Calculated properties

crystal & symmetry & case & method & remark & result & expt. \\
\hline
Nb3Se12I & P4/mnc, #128 & - & HSE06 hybrid DFT & doubtful: the cell's symmetry or starting geometry may have kept it from a lower structure & computed Eg 0.5 eV & band gap = 0.21 eV (activated resistivity above the 274 K transition) \\
Sr2MgAg & P4/mmm & - & HSE06 hybrid DFT & doubtful & average Fermi velocity 4.588 10⁵ m/s & - \\
FeCo4Ni & P3m1 & (11-20) surface, 7.4 Å film & r2SCAN meta-GGA & doubtful: the cells may differ in a second way, such as a distortion that only some of them made, so their differences needn't come from the stated change & mean NN distance 2.378 Å; slab thickness d between the centres of the outermost atoms 6.584 Å & - \\
(010) YbH2O2Cl surface & P21/m, #11 & 7.0 Å film & rev-vdW-DF2 & doubtful: it includes the strain energy of another functional's geometry & surface formation energy 0.7 J m-2 & - \\
(100) CuIrZr surface & Cmcm, #63 & 6.3 Å film & HSE03 & - & computed Eg 0.0 eV & - \\
(11-20) NiZrGe surface & P63mc, #186 & 6.1 Å film & HSE06 hybrid DFT & - & computed Eg 0.0 eV & - \\
(110) Ru4WTi5 surface & P4/mmm, #123 & 8.6 Å film & HSE06 hybrid DFT & - & DOS within ~0.2 eV of EF 0.596 states/eV per atom & - \\
Y2GeCl2 & - & Cl_Ge× in a sheet, 45-atom cell, from the pure elements & DFT-LDA & doubtful: it includes the strain energy of another functional's geometry & E_f -1.7 eV & - \\
Sn2AgSb & R-3m, #166 & Bi_Sn, 1 in 14 & PET-OMAD-S (machine-learned potential) & - & ΔE_sub 0.1 eV & - \\
Tl2MgSiTeSe3 & Cm, #8 & - & r2SCAN meta-GGA & - & bulk elastic modulus 23 GPa & - \\
MnFeSi2 & Fm-3m & Re substituting for Mn, 1 in 8 & DFT (PBEsol) & - & DOS within ~0.4 eV of EF 0.725 states/eV per atom & - \\
Hf2SnSrO6 & R3, #146 & v_O× (next to 2 Hf), 30-atom cell, from the pure elements & vdW-DF-cx & doubtful: it includes the strain energy of another functional's geometry & E_f 6.4 eV & - \\